First-principles data

Experimentally, Sr2MnO4 (I4/mmm) has a volume of 12.80 Å³/atom (diffraction). At the DFT-r2SCAN level, Sr2MnO4 (I4/mmm) shows a volume of 12.8 Å^3/atom.